| Formula | Symmetry | Case | Method | Remark | net magnetization [μB per atom] | observed |
|---|---|---|---|---|---|---|
| L12-ordered Pt3Ni | - | - | r2SCAN+SOC | doubtful | 0.43 | - |
| Fe4CoSn | P4/mmm | - | PBEsol | - | 1.65 | - |
| ZnRhF6 | R-3 | - | AM05 | - | 0.13 | - |
| Ba2FeAgO6 | Fm-3m, #225 | - | PBEsol+SOC | not the ground state | 0.33 | - |
| MnCo2Sn | Fm-3m, #225 | +3% biaxial strain in the (001) plane, other dimensions held | HSE06 | - | 1.94 | unstrained MnCo2Sn (Fm-3m): saturation moment per atom 1.235 μB (powder, 5 K, SQUID) |
| ZrTiVS6 | P3m1, #156 | - | HSE06+D3(BJ) | - | 0.11 | - |
| awaruite (Ni3Fe) | - | - | TM | - | 1.24 | saturation moment per atom 1.2 μB (Cu3Au type, 0 K, ordered state) |
| Sc2HfVO | P4/mmm, #123 | - | r2SCAN | not the ground state | 0.38 | - |